DFT results

| Crystal | Space group | System | Functional | Remark | Result | measured |
|---|---|---|---|---|---|---|
| PbSnO3 | Pm-3m | at 20 GPa | vdW-DF-cx | - | theoretical band gap 2.38 eV | PbSnO3 (Fd-3m) at ambient pressure: band gap = 2.8 eV (powder, UV-vis diffuse reflectance) |
| ordered Si0.5Ge0.5 | #166 | uniaxially strained by +2% along [11-20] | PBE | - | volume 22.4 Å³ per atom | - |
| MgCuZn | #74 | - | PBEsol | - | longest distance from Mg to its first shell of neighbours 3.095 Å | - |
| Nb2CN | #164 | +2% (0001) biaxial strain | PET-OMat-S (machine-learned potential) | - | lowest optical phonon at the zone centre (negative if imaginary) 155.5 cm⁻¹ | - |
| PtCuAl2 | #10 | +3% (001) biaxial strain | LDA | - | volume 14.1 Å³ per atom | - |
| Pb6Se5Te | #156 | - | r2SCAN | - | hole mass (harmonic mean over directions) 0.324 m_e; elastic constant C11 46.04 GPa; elastic constant C12 49.56 GPa; elastic constant C13 12.60 GPa; elastic constant C33 102.6 GPa | - |
| CdO | F-43m | -2% biaxial strain in the (110) plane | PBEsol | without LO-TO splitting | highest zone-center phonon 361 cm⁻¹ | unstrained CdO (rocksalt, Fm-3m): highest zone-centre phonon = 262 cm⁻¹ (infrared measurements) |
| NbHf3O8 | #10 | uniaxially strained by +3% along [010] | r2SCAN | - | uniaxial stress, positive in tension 9.952 GPa | - |
| C40 vanadium disilicide | - | - | optB86b-vdW | doubtful: it includes the strain energy of another functional's geometry | formation energy -0.47 eV per atom | formation enthalpy = -125.6 kJ/mol (hexagonal) |
| bismuth triselenide | - | free-standing 2D crystal | PBEsol+D3(BJ) | - | electron affinity 4.97 eV | - |
| Cu2CdSnO4 | #164 | at p = 1 GPa | PBE+D3(BJ) | - | lattice constant a 3.265 Å; lattice constant c 10.99 Å; density 6.912 g/cm³; mean distance to the nearest neighbour 2.123 Å; shortest distance from Cu to its first shell of neighbours 2.042 Å; longest distance from Cu to its first shell of neighbours 2.042 Å | - |
| Nb8Ni2AlSi | #89 | - | PET-OMat-S (machine-learned potential) | - | shear modulus (Hill average) 77.43 GPa; Young's modulus (Hill average) 202.6 GPa; elastic constant C11 262.1 GPa; elastic constant C12 137.2 GPa; elastic constant C13 129.0 GPa; elastic constant C33 270.5 GPa | - |